DFT results

[Stillinger-Weber (force field)] rhombohedral ordered Cd0.5Hg0.5S0.5Te0.5 (#160): bulk modulus = 51 GPa
[MACE-MPA-0 (machine-learned potential)] tetragonal MoNb (#141): bulk modulus = 249 GPa
[DFT (PBEsol)] tetragonal TaAs (#109): bulk modulus = 191 GPa
[r2SCAN meta-GGA] face-centered cubic Co: bulk modulus = 211 GPa [lab value: bulk modulus 187 GPa (fcc)]
[PET-OMAD-S (machine-learned potential)] monoclinic Hf6CN5 (#12): bulk modulus = 261 GPa
[PET-OMat-S (machine-learned potential)] orthorhombic ordered Ga0.5Al0.5N (#31): bulk modulus = 180 GPa
[PET-OMat-S (machine-learned potential)] orthorhombic HfScLa2 (#25): bulk modulus = 41 GPa
[r2SCAN meta-GGA] Ga4SbAs3 (P-43m), on the lattice of In4SbAs3: bulk modulus = 19 GPa
[MACE-MPA-0 (machine-learned potential)] tetragonal TaZrC2 (#123): bulk modulus = 329 GPa
[revPBE] cubic NbN (#225) (remark: doubtful: the cell's symmetry or starting geometry may have kept it from a lower structure): bulk modulus = 298 GPa [lab value: bulk modulus 292 GPa (single crystal, from measured single-crystal elastic constants)]
[SevenNet-l3i5 (machine-learned potential)] orthorhombic CoPtFeMn (#47): bulk modulus = 193 GPa
[GFN1-xTB (tight binding)] monoclinic ordered AlP0.5As0.5 (#8): bulk modulus = 69 GPa